DFT results

AlGaN2 (P4/mmm), +1% uniaxial strain along [110], other dimensions held by DFT-PBEsol → wavenumber of the lowest-lying optical phonon at the Brillouin zone centre (negative if imaginary) 209.5 1/cm, average ε_∞ 6.572; vs measured: Al0.5Ga0.5N (alloy, P63mc): electronic permittivity 4.4 (film, in the basal plane, infrared ellipsometry)